First-principles data

Calculations on YScO3 (space group #167) with PBE (remark: without LO-TO splitting) yield a top optical phonon of 670 cm⁻¹.
Calculations on ordered Cd0.5Zn0.5O (space group #156) (biaxial ε∥ = -1%, (0001) plane) with PBEsol0 yield a computed band gap of 2.05 eV.
With r2SCAN, we obtain for B1 LiH a volume of 8.0 Å³ per atom. Experiment gives it a volume of 8.45 Å³/atom (diffraction).
With r2SCAN, we obtain for Cu2ZnSnS4 (space group #121) (-1.6% uniaxial deformation along [001]) a lattice constant a of 5.436 Å, a lattice constant c of 10.68 Å, a density of 4.625 g/cm³, a mean distance to the nearest neighbour of 2.317 Å, a shortest distance from S to its first shell of neighbours of 2.292 Å and a longest distance from S to its first shell of neighbours of 2.436 Å. In the lab, unstrained Cu2ZnSnS4 (I-42m) shows a = 5.434, c = 10.856 Å (single crystal, single-crystal diffraction). In the lab, unstrained Cu2ZnSnS4 (kesterite, I-42m) shows a density of 4.54 g/cm³ (powder, measured density, not X-ray, direct density measurement).
Calculations on LiInOTe (space group Pmm2) (-2.25% biaxial strain in the (001) plane) with PBEsol yield a volume of 21.3 Å³ per atom.
Calculations on NaPd2O3 (space group #166) with PBEsol yield a density of 5.401 g/cm³, a mean distance to the nearest neighbour of 2.084 Å, a lattice constant a of 6.039 Å, a lattice constant c of 16.57 Å and a mean distance from the Na site to its 6 nearest neighbours of 2.463 Å.
With PBE, we obtain for a sheet of MoReSe4 (uniaxial strain of +2.25% parallel to the shortest primitive vector, no Poisson relaxation) a mean distance to the nearest neighbour of 2.524 Å, a height between the outermost atoms of 3.519 Å, a shortest distance from Mo to its first shell of neighbours of 2.547 Å and a longest distance from Mo to its first shell of neighbours of 2.600 Å.
Calculations on PbCdS2 (space group #187) (lattice parameters set to PbCdSe2 values) with r2SCAN+rVV10 yield a mean distance to the nearest neighbour of 2.617 Å and a mean distance from the S site to its first shell of neighbours of 2.661 Å.
With PBEsol, we obtain for ordered TiPtGe0.5Si0.5 (space group #31) (+0.5% uniaxial deformation along [010]) a volume of 15.0 Å³ per atom.
With SevenNet-l3i5 (machine-learned potential), we obtain for GeZrO3 (space group #38) an energy of formation of -2.28 eV per atom.
Calculations on AlHg (space group #187) with PET-MAD-S 1.6 (machine-learned potential) (remark: doubtful: it relaxed to a cell whose proportions differ from the given one's by over 8%) yield a lowest optical phonon at the zone centre (negative if imaginary) of 100.4 cm⁻¹.
Calculations on Y2GeO5 (space group #15) (under biaxial strain of +1.6% in the (001) plane, other dimensions fixed) with PBE (remark: doubtful) yield a hole mass (harmonic mean over directions) of 2.071 m_e.